Task: estimate the r²SCAN result for monoclinic LaZnHfAs₃ (P2₁/m) (-1.2% uniaxial strain along [001]).
Answer: lattice parameter a 8.102 Å, cell length b 3.972 Å, lattice parameter c 8.822 Å, ρ 7.356 g/cm³, mean NN distance 2.634 Å and shortest La–neighbor distance in the first coordination shell 3.023 Å

Q: What does GGA-PBEsol give for orthorhombic Cu₂MnZrS₄ (Fmm2)?
A: The lattice parameter a is 7.630 Å, the cell length b is 7.645 Å, the lattice parameter c is 10.65 Å, the ρ is 4.294 g/cm³ and the mean NN distance is 2.303 Å.

Task: estimate the r2SCAN+D3(BJ) result for tetragonal Nb₃Te₂ (I4/mmm) (+1.5% uniaxial strain along [110]).
Answer: lattice parameter a 3.510 Å, lattice parameter c 18.16 Å, ρ 7.927 g/cm³, mean NN distance 2.866 Å, shortest Nb–neighbor distance in the first coordination shell 2.862 Å and distance from Nb to its farthest first-shell neighbor 3.015 Å

Task: estimate the r2SCAN+D3(BJ) result for monoclinic C₈H₈N₂O₂ (C2/c) (remark: doubtful).
Answer: lattice parameter a 9.954 Å and cell length b 10.89 Å
When C8H8N2O2 (C2/c) is measured, a = 10.186, b = 11.051, c = 7.654 Å (133 K, on the paper's own axes).

Task: estimate the r2SCAN+D3(BJ) result for orthorhombic VClBr₃ (Pmn2₁) (at 2 GPa).
Answer: lattice parameter a 7.329 Å, cell length b 6.288 Å, lattice parameter c 6.036 Å, ρ 3.894 g/cm³, mean NN distance 2.215 Å and shortest Cl–neighbor distance in the first coordination shell 2.132 Å

Q: What does GGA-PBE give for hexagonal Ho₂V₃Au (P6₃/mmc)?
A: The lattice parameter a is 5.256 Å and the lattice parameter c is 9.458 Å.

Q: What does r²SCAN give for tetragonal Ca₂MgPt₄Ge₃ (P4̄m2) (-2% biaxial strain in the (110) plane)?
A: The lattice parameter a is 4.258 Å, the lattice parameter c is 10.46 Å, the ρ is 9.671 g/cm³, the mean NN distance is 2.619 Å, the shortest Ge–neighbor distance in the first coordination shell is 2.417 Å and the distance from Ge to its farthest first-shell neighbor is 2.582 Å.

Q: What does GGA-PBEsol give for tetragonal MnFeGe₂ (P4/mmm) (P4/mmm order with 67% unlike pairs)?
A: The lattice parameter a is 4.071 Å, the lattice parameter c is 2.859 Å, the ρ is 8.972 g/cm³ and the mean NN distance is 2.487 Å.

Q: What does GGA-PBEsol give for tetragonal Fe₂WCSn (P4/mmm) (-1% biaxial strain in the (001) plane)?
A: The lattice parameter a is 3.889 Å, the lattice parameter c is 4.117 Å, the ρ is 11.37 g/cm³, the mean NN distance is 2.128 Å, the shortest C–neighbor distance in the first coordination shell is 1.944 Å and the distance from C to its farthest first-shell neighbor is 2.059 Å.

Task: estimate the GGA-PBEsol result for orthorhombic MnGaAl₃ (Imma) (+1.5% biaxial strain in the (001) plane).
Answer: lattice parameter a 4.958 Å, cell length b 9.784 Å, lattice parameter c 6.405 Å, ρ 4.396 g/cm³, mean NN distance 2.450 Å and shortest Al–neighbor distance in the first coordination shell 2.438 Å

Task: estimate the r²SCAN result for TiRuRhAl (F-43m).
Answer: lattice parameter a 6.051 Å, ρ 8.357 g/cm³, mean NN distance 2.620 Å, shortest Ti–neighbor distance in the first coordination shell 2.620 Å and distance from Ti to its farthest first-shell neighbor 2.620 Å

Q: What does HSE06+D3 give for monoclinic In₃Al₃Se₂Te₄ (Cm) (-0.5% biaxial strain in the (001) plane)?
A: The lattice parameter a is 18.78 Å, the cell length b is 4.033 Å, the lattice parameter c is 10.59 Å, the ρ is 4.712 g/cm³, the mean NN distance is 2.626 Å and the shortest Al–neighbor distance in the first coordination shell is 2.493 Å.

Task: estimate the r²SCAN result for pyrochlore lead metastannate.
Answer: lattice parameter a 10.62 Å, ρ 8.290 g/cm³, mean NN distance 2.170 Å, shortest O–neighbor distance in the first coordination shell 2.061 Å and distance from O to its farthest first-shell neighbor 2.061 Å
Experimentally, PbSnO3 (Fd-3m) has a = 10.719 Å (diffraction). Experimentally, PbSnO3 (phase not stated) has a density of 8.1 g/cm³.

Q: What does r2SCAN+D3(BJ) give for orthorhombic AgS₂TaO₇ (Cmcm) (+0.8% biaxial strain in the (100) plane)?
A: The lattice parameter a is 10.70 Å, the cell length b is 7.758 Å, the lattice parameter c is 7.224 Å, the ρ is 5.148 g/cm³, the mean NN distance is 1.690 Å and the shortest O–neighbor distance in the first coordination shell is 1.491 Å.

Q: What does r²SCAN give for monoclinic In₂Al₄AsPSb₄ (Cm)?
A: The lattice parameter a is 22.57 Å, the cell length b is 4.313 Å, the lattice parameter c is 7.463 Å, the ρ is 4.506 g/cm³, the mean NN distance is 2.608 Å and the β (conventional cell) is 109.3 deg.

Task: estimate the r²SCAN result for trigonal SrCaCu₂As₂ (P3̄m1) (+1.5% uniaxial strain along [0001]).
Answer: lattice parameter a 4.197 Å, lattice parameter c 8.379 Å, ρ 5.256 g/cm³, mean NN distance 2.680 Å, shortest Ca–neighbor distance in the first coordination shell 3.122 Å and distance from Ca to its farthest first-shell neighbor 3.144 Å

Q: What does HSE06+D3 give for monoclinic C₁₀H₆B₂F₄N₄ (C2/m)?
A: The lattice parameter a is 10.90 Å, the cell length b is 9.494 Å, the lattice parameter c is 5.408 Å, the ρ is 1.694 g/cm³, the mean NN distance is 1.219 Å and the β (conventional cell) is 101.4 deg.
In experiments on it, a = 10.974, b = 9.604, c = 5.526 Å (295 K, X-ray diffraction, on the paper's own axes).

Task: estimate the r²SCAN result for hexagonal PtZn₂Ge (P6₃/mmc) (-1.5% biaxial strain in the (0001) plane).
Answer: lattice parameter a 4.231 Å, lattice parameter c 8.022 Å, ρ 10.64 g/cm³, mean NN distance 2.531 Å, shortest Zn–neighbor distance in the first coordination shell 2.620 Å and distance from Zn to its farthest first-shell neighbor 2.811 Å

Q: What does r²SCAN give for NiSi (Pmmn)?
A: The lattice parameter a is 2.936 Å, the cell length b is 3.298 Å, the lattice parameter c is 4.669 Å, the ρ is 6.374 g/cm³ and the mean NN distance is 2.334 Å.
As measured, it has a = 3.021 Å (synchrotron powder XRD, on the paper's own axes). As measured, NiSi (B31 (MnP type), Pnma) has a density of 5.86 g/cm³.

Task: estimate the r²SCAN result for orthorhombic Ca₂BiScS₅ (Cmc2₁) (at 6 GPa).
Answer: lattice parameter a 3.903 Å, cell length b 16.39 Å, lattice parameter c 12.05 Å, ρ 4.261 g/cm³, mean NN distance 2.600 Å and ⟨d⟩ from the Sc site to its 5 NNs 2.468 Å

Task: estimate the r²SCAN result for cubic tin ditelluride (Pa3̄) (+3% biaxial strain in the (111) plane).
Answer: lattice parameter a 7.638 Å, ρ 5.597 g/cm³, mean NN distance 2.921 Å, shortest Sn–neighbor distance in the first coordination shell 3.196 Å, distance from Sn to its farthest first-shell neighbor 3.273 Å and out-of-plane strain ε⊥ for the (111) orientation -4.756 %

Task: estimate the HSE result for orthorhombic GeSi₅ (C222) (+1.5% biaxial strain in the (001) plane).
Answer: lattice parameter a 5.550 Å, cell length b 16.65 Å, lattice parameter c 5.408 Å, ρ 2.831 g/cm³, mean NN distance 2.376 Å and shortest Ge–neighbor distance in the first coordination shell 2.407 Å

Q: What does r2SCAN+D3(BJ) give for monoclinic PbH₄ (C2/c) (at 2 GPa)?
A: The lattice parameter a is 8.456 Å, the cell length b is 4.132 Å, the lattice parameter c is 8.069 Å, the ρ is 5.669 g/cm³ and the mean NN distance is 1.753 Å.

Q: What does r²SCAN give for rhombohedral Y₄HfZr₃O₁₄ (R3̄m) (+3% biaxial strain in the (0001) plane)?
A: The lattice parameter a is 7.631 Å, the lattice parameter c is 17.79 Å, the ρ is 5.731 g/cm³, the mean NN distance is 2.139 Å, the shortest O–neighbor distance in the first coordination shell is 2.057 Å and the distance from O to its farthest first-shell neighbor is 2.314 Å.